First-principles data

With HSE, we obtain for neutral Pt on the Ge site in GePt$_{2}$SiTi$_{2}$ [P$\bar{4}$m2, #115] (under -0.75% of biaxial strain in the (001) plane, 48-atom cell) a calculated widest gap near the Fermi level of 0.738 eV, a calculated gap between filled and empty levels of 0.000 eV, a net spin moment of the cell of 2 μB and a largest spin moment on one atom of 0.189 μB.
With r2SCAN+D3(BJ)-ATM, we obtain for Au substituting for Mg (site 3 of 5) in Mg5ZnO6 [Amm2] (1 in 20) a calculated widest gap near the Fermi level of 1.022 eV and a calculated gap between filled and empty levels of 0.799 eV.
With PBE+D3, we obtain for Ge3Si3N8 [Pm] a calculated widest gap near the Fermi level of 3.070 eV and a calculated gap between filled and empty levels of 3.070 eV.
Calculations on magnesium scandium sulfide (MgSc$_{2}$S$_{4}$) [I4$_{1}$/amd, #141] with HSEsol yield a calculated widest gap near the Fermi level of 2.542 eV and a calculated gap between filled and empty levels of 2.542 eV. In experiments on MgSc2S4 (Fd-3m), the band gap is 3.0 eV (powder, 300 K, optical).
With GGA-PBE, we obtain for a Sb dopant on a Si site (site 3 of 4) in GeN$_{4}$Si$_{2}$ [Pm, #6] (25% Sb) a calculated widest gap near the Fermi level of 0.734 eV and a calculated gap between filled and empty levels of 0.000 eV.
Calculations on a Sn dopant on a P site (site 2 of 6) in Al$_{5}$GaP$_{6}$ [Cm, #8] (1 in 18) with DFT-LDA yield a calculated widest gap near the Fermi level of 1.119 eV and a calculated gap between filled and empty levels of 0.000 eV.
With PBEsol0, we obtain for 4H-carborundum (under +1% of biaxial strain in the (0001) plane) a calculated widest gap near the Fermi level of 3.858 eV and a calculated gap between filled and empty levels of 3.858 eV. When unstrained SiC (4H, P63mc) is measured, the band gap is 3.26 eV (300 K).
With r²SCAN, we obtain for Zn substituting for Al (site 2 of 2) in Sc4Al3N7 [R-3m] (16.7% Zn) (remark: doubtful: the moment doesn't fit the electron count, so bands are partly filled on this k-mesh) a calculated widest gap near the Fermi level of 0.661 eV and a calculated gap between filled and empty levels of 0.000 eV.